First-principles data

Within HSE06, CaSnAs2O8 in C2/m is found to have a volume of 13.8 Å³/atom. Within sX-LDA, Cu3Au-type TiPt$_3$ is found to have a volume of 14.4 Å³/atom. In the lab, TiPt3 (Pm-3m) shows a volume of 14.80 Å³/atom (diffraction).